DFT results

compound, symmetry, system, theory, remark, result, measured
rocksalt scandium mononitride, Fm-3m, -, PBEsol+SOC, -, density of states within about 0.2 eV of the Fermi level 0.030 states/eV per atom, -
NbSiC2, P-4m2, Pm order with 67% unlike pairs, PBE, -, energy relative to the R3m order 112.8 meV/atom, -
Br₂ClCuNa₂, P3m1, -, RPBE+D3, -, hole mass (harmonic mean over directions) 2.127 m_e, -
K2TaNbO6, P4/mmm, +1.2% shear strain between [100] and [001], PBEsol, -, mean distance to the nearest neighbour 2.154 Å; shortest distance from Ta to its first shell of neighbours 1.994 Å; longest distance from Ta to its first shell of neighbours 1.997 Å, -
VSnS4, -, "sheet, -1% biaxial strain in its plane", PBEsol, -, net magnetic moment 0.10 μB per atom, -
ordered Ta₀.₅Nb₀.₅C, P4/mmm, under uniaxial strain of -0.75% in the [110] direction, r2SCAN, -, "density of states within about 0.2 eV of the Fermi level 0.320 states/eV per atom; mean Fermi velocity 9.068 10⁵ m/s; energy relative to the unstrained cell 0.956 meV/atom; uniaxial stress, positive in tension -4.151 GPa", -
ThVB4, Cmmm, -, r²SCAN+rVV10, -, density of states within about 0.4 eV of the Fermi level 0.247 states/eV per atom, -
cesium strontium vanadium oxide (CsSrVO₄), P2₁2₁2₁, -, r2SCAN, -, net magnetic moment 0.00 μB per atom, -
W6Ir5Pt, Pmm2, at 10 GPa, r2SCAN, -, lattice constant a 2.739 Å; lattice constant b 13.30 Å; lattice constant c 4.812 Å; density 21.41 g/cm³; mean distance to the nearest neighbour 2.701 Å; shortest distance from Ir to its first shell of neighbours 2.677 Å, -
ordered Hf₀.₅Zr₀.₅N, P-6m2, -, PBEsol, -, volume 11.6 Å³ per atom, -
stannite-type copper iron tin selenide, -, -, PET-OMat-S (machine-learned potential), not the ground state, formation energy -0.24 eV per atom, "formation enthalpy = -254 kJ/mol (298.15 K, calorimetry of direct synthesis from the elements)"
ordered W₀.₁₂₅Mo₀.₈₇₅N, Cm, -, PBE, -, density of states within about 0.4 eV of the Fermi level 0.402 states/eV per atom, -
tantalum vanadium oxide (TaVO₅), Pmm2, applied [010]–[001] shear of +4.5%, r2SCAN, -, mean distance to the nearest neighbour 1.798 Å; shortest distance from O to its first shell of neighbours 1.599 Å; longest distance from O to its first shell of neighbours 2.053 Å, -
WMoS4, -, sheet, r2SCAN, -, ionization potential 6.01 eV, -
PtSe₃TeZr, -, "ultrathin sheet, biaxially strained in plane by -1%", PBE, -, density of states within about 0.2 eV of the Fermi level 0.258 states/eV per atom, -
iron niobium selenide (FeNbSe₄), Cm, "+1% biaxial strain parallel to (100), zero out-of-plane strain", PBE+D3(BJ), -, mean distance to the nearest neighbour 2.445 Å; shortest distance from Fe to its first shell of neighbours 2.415 Å; longest distance from Fe to its first shell of neighbours 2.436 Å, -
Ge₂Si, Imm2, -, r2SCAN, doubtful, mean electron effective mass 0.26 electron masses, -
SiO2, Fd-3m, -, PBEsol+U, -, volume 17.0 Å³ per atom, volume = 15.04 Å³/atom (diffraction)
Ag2SnCl6, Fm-3m, -, SevenNet-0 (machine-learned potential), -, lowest optical phonon at the zone centre (negative if imaginary) -102.6 cm⁻¹, -
NbSeTe, -, sheet, r2SCAN, -, work function 5.30 eV, -
ordered In₀.₅Ga₀.₅N, P3m1, under uniaxial strain of -2% in the [11-20] direction, PBEsol, -, mean transverse strain 0.541 %, -
aluminum gallium sulfide (AlGaS₃), R3c, -, RPBE, doubtful: it includes the strain energy of another functional's geometry, formation energy -0.65 eV per atom, -
SiWO5, I4mm, -, PBE, -, density 4.595 g/cm³; mean distance to the nearest neighbour 1.727 Å; lattice constant a 4.951 Å; lattice constant c 8.609 Å; mean distance from the Si site to its 5 nearest neighbours 1.716 Å, -
ZnB4Ge, Pmmm, at 6 GPa, r2SCAN, -, volume 9.3 Å³ per atom, -